Formula, Symmetry, System, Functional, Remark, Result, expt.
Hf2Ta3As4, Cm, -, r²SCAN, -, volume per atom 20 Å3/atom, -
CaCdCu4O6, "Pmm2, no. 25", -, LDA, -, mean density of states in a window of roughly ±0.4 eV centred on EF 0.293 states/eV per atom, -
H4GeNCl3, "R3, no. 146", -, r2SCAN+rVV10, -, volume per atom 17 Å3/atom, -
barium metaniobate, "Pmma, no. 51", -, GGA-PBEsol, -, volume per atom 14 Å3/atom, BaNb2O6 (P21/c): volume = 13.86 Å³/atom (diffraction)
NbAg3Zn2, "P4/mmm, no. 123", -, r²SCAN, -, crystallographic density Dx 9.384 g/cc; mean nearest-neighbour distance 2.776 Å; lattice parameter along the a axis 2.830 Å; unit-cell edge length c 12.09 Å; average of the 12 shortest interatomic distances from the Ag site 2.838 Å, -
Hf2Fe2RhPdAl2, P-4m2, -, mBEEF, -, mean density of states in a window of roughly ±0.2 eV centred on EF 0.311 states/eV per atom; spin polarization near the Fermi level 90.50 %; largest atomic spin magnetic moment 0.935 μB, -
Ru4Co2MnNi, "Amm2, no. 38", -, r2SCAN+rVV10, doubtful: it includes the strain energy of another functional's geometry, enthalpy of formation 0.1 eV/atom, -
nickel carbodiimide, "P63/mmc, no. 194", -, GGA-PBEsol, -, crystallographic density Dx 4.554 g/cc; mean nearest-neighbour distance 1.439 Å; lattice parameter along the a axis 3.016 Å; unit-cell edge length c 9.136 Å; average of the 6 shortest interatomic distances from the Ni site 2.029 Å, "a = 3.153, c = 9.272 Å (293 K, diffraction)"
lanthanum yttrium oxide, "Imma, no. 74", -, GGA-PBEsol, -, bulk modulus 137 GPa, -
Rh5Cu3, Cmmm, -, HSE12s, -, mean density of states in a window of roughly ±0.2 eV centred on EF 0.673 states/eV per atom; isotropic shear modulus μ (Hill approximation) 85.86 GPa; E_VRH 226.7 GPa; Poisson's ratio from the Hill-averaged bulk and shear moduli 0.320; polycrystalline longitudinal sound velocity 5.374 km s⁻¹; shear sound speed (polycrystalline) 2.765 km s⁻¹, -
V4FeZn, "P4/mmm, no. 123", -, GGA-PBEsol, without LO-TO splitting, highest-frequency Γ mode without LO–TO splitting 315 cm^-1, -
Ta2PdS6, "C2/m, no. 12", -, HSE06+D3(BJ), doubtful, calculated minimum direct band gap 0.621 eV, -
WSi, "P213, no. 198", -, r²SCAN, -, enthalpy of formation -0.2 eV/atom, -
Sc6HfZr, "Pmm2, no. 25", -, SOGGA11, -, mean density of states in a window of roughly ±0.2 eV centred on EF 1.724 states/eV per atom, -
CrPd9Au2, "P4/mmm, no. 123", -, GGA-PBEsol, -, mean density of states in a window of roughly ±0.4 eV centred on EF 1.238 states/eV per atom; spin polarization near the Fermi level 20.74 %; largest atomic spin magnetic moment 2.629 μB, -
Sn3Si3N8, "Pm, no. 6", -, LDA, -, volume per atom 13 Å3/atom, -
Lu3CuO6, "P-1, no. 2", uniaxially strained by +1.5% along [010], r²SCAN, -, lattice parameter along the a axis 3.454 Å; b lattice parameter 5.411 Å; unit-cell edge length c 6.780 Å; crystallographic density Dx 9.184 g/cc; mean nearest-neighbour distance 2.027 Å; minimum first-shell distance around Cu 1.845 Å, -
MnCo2Tl3, "P4/mmm, no. 123", -, GGA-PBEsol, -, magnetization M 0.8 μB/atom, -
Ir2Rh4Al3Ga3, "Pmmm, no. 47", uniaxially strained by +2.4% along [100], r²SCAN, -, maximum distance from Al to its first-shell neighbors 2.606 Å; mean ε_trans -0.935 %, -
AgAu3Al4O8, "Imm2, no. 44", -, GGA-PBEsol, -, calculated minimum direct band gap 0.725 eV, -
CaLa5S8, "I-4, no. 82", -, r²SCAN, -, mean density of states in a window of roughly ±0.4 eV centred on EF 0.544 states/eV per atom; isotropic shear modulus μ (Hill approximation) 34.51 GPa; E_VRH 89.29 GPa; elastic modulus C11 129.7 GPa; elastic modulus C12 37.33 GPa; elastic modulus C13 47.14 GPa, -
carbon dioxide, "Pbcn, no. 60", P = 3 GPa, CHGNet 0.3.0+D3(BJ) (machine-learned potential), without LO-TO splitting, highest-frequency Γ mode without LO–TO splitting 2363 cm^-1, "CO2 (alpha-CO2 (cubic), Pa-3): highest zone-centre phonon = 2344 cm⁻¹ (film, 65 K, infrared transmission spectroscopy)"
CdPb4S5, "I4/mmm, no. 139", uniaxially strained by +2% along [100], PET-OMAD-S (machine-learned potential), -, volume per atom 25 Å3/atom, -
In4GaN5, "I4/m, no. 87", uniaxially strained by -1.6% along [100], GFN1-xTB (tight binding), -, volume per atom 13 Å3/atom, -
LaZn3Al, I4mm, "+1.6% uniaxial strain along [110], other dimensions held", HSE06, -, calculated energy band gap 0.0 eV, -
CaSnAs2O8, "C2/m, no. 12", -, SCAN, -, me* 0.44 mₑ, -
C5H5NO3S, "P21/c, no. 14", P = 6 GPa, TASK, -, me* 1.69 mₑ, -
La4GeAsSe2, Imma, Imma order with 62% unlike pairs, SevenNet-0 (machine-learned potential), -, shear sound speed (polycrystalline) 1.919 km s⁻¹; Debye temperature from elastic wave velocities 207.8 K, -
Cu2ZnSnS2Se2, "P1, no. 1", "P1 ordered phase, 50% dissimilar pairs", GGA-PBEsol, -, ΔE vs. C2 order 4.137 meV atom⁻¹, -
C4H8N10O8, "P-1, no. 2", -3% equibiaxial strain in (001), HSE06+D3(BJ), doubtful, me* 4.56 mₑ, -
CuAuSn8, "C222, no. 21", +0.8% equibiaxial strain in (010), r²SCAN, -, volume per atom 25 Å3/atom, -
Hf2C, "P-3m1, no. 164", -, HSEsol, -, mean density of states in a window of roughly ±0.2 eV centred on EF 0.473 states/eV per atom; average Fermi velocity 4.314 10⁵ m/s, -